crystal & space group & system & method & remark & volume per atom [Å³/atom] & measured \\
\hline
C₃Cu₂S₃ & P1̄, triclinic & - & r²SCAN & - & 14.7 & - \\
Al₃CuNiPt₃ & I4mm, tetragonal & -1% (100) biaxial strain & EAM (force field) & - & 14.1 & - \\
O₂Ta & Fm3̄m, cubic & - & SevenNet-0 (machine-learned potential) & - & 10.5 & O2Ta (I41/a): volume 11.31 Å³/atom (diffraction) \\
AlCuNi & Imma, orthorhombic & pressure: 3 GPa & HSE & - & 12.3 & - \\
C₂N₄Sn & Pn3̄m, cubic & - & MACE-MPA-0 (machine-learned potential) & - & 29.6 & - \\
B2 BiU & - & - & GGA-PBEsol & - & 26.5 & BiU (Fm-3m): volume 32.22 Å³/atom (diffraction) \\
Ag₃Co₃Ru₂ & Pmm2, orthorhombic & - & GGA-PBEsol & - & 13.8 & - \\
B2 AgSc & Pm-3m & - & MACE-MPA-0 (machine-learned potential) & - & 20.4 & volume 19.86 Å³/atom (diffraction) \\
CoIr₃ & I4/mmm, tetragonal & [001] axis strained uniaxially by +1% & MACE-MPA-0 (machine-learned potential) & - & 13.7 & - \\
AgAl₅CuPt & P4mm, tetragonal & - & GGA-PBEsol & - & 15.0 & - \\
CdPb₃Se₂Te₂ & R3m, rhombohedral & - & HSE & - & 30.1 & - \\
Ag9Li & Pmmm & - & optPBE-vdW & - & 17.8 & - \\
Fe₂TaTi₅ & P4̄m2, tetragonal & - & EAM (force field) & - & 16.3 & - \\
C₅H₄N₂Se₂ & P2₁/m, monoclinic & +1% (010) biaxial strain & rVV10 & - & 12.2 & - \\
BaCaNH & P63mc & +2.4% uniaxial strain along [0001] & r²SCAN & - & 19.6 & - \\
CSe₂ & P4₂/mnm, tetragonal & pressure: 0.5 GPa & r2SCAN+D3(BJ) & - & 28.5 & - \\
Co₃Mo & I4/mmm, tetragonal & - & r²SCAN & - & 11.5 & Co3Mo (P63/mmc): volume 11.69 Å³/atom (diffraction) \\
CuNiPt₂Sc₄ & R3̄m, rhombohedral & - & PET-OMat-S (machine-learned potential) & - & 17.3 & - \\
MgPt₉Zr₂ & P4/mmm, tetragonal & - & EAM (force field) & - & 16.9 & - \\
GaIn₆N₇ & R3, rhombohedral & - & r²SCAN & - & 15.0 & - \\
Al₂Ga₂NP₃ & Cm, monoclinic & +1% (100) biaxial strain & GGA-PBEsol & - & 17.7 & - \\
TiSnPtTe6 & Cm & - & GGA-PBEsol & doubtful: it relaxed to a cell whose proportions differ from the given one's by over 8% & 27.4 & - \\
Mg4SSeTe2 & C2/m & - & r²SCAN & - & 22.5 & - \\
C₂Ga₄SSe & I4̄, tetragonal & - & r²SCAN & - & 16.4 & - \\